Computed values

ZrGeO4 (Cmmm) by rigid-ion Morse (force field) → atomic volume 11.1 Å³ per atom; vs observed: ZrGeO4 (I41/a): volume = 10.41 Å³/atom (diffraction)
Cs5AgI4 (I4/mmm) by GW (G0W0@r²SCAN) → computed direct gap E_g,dir 3.772 eV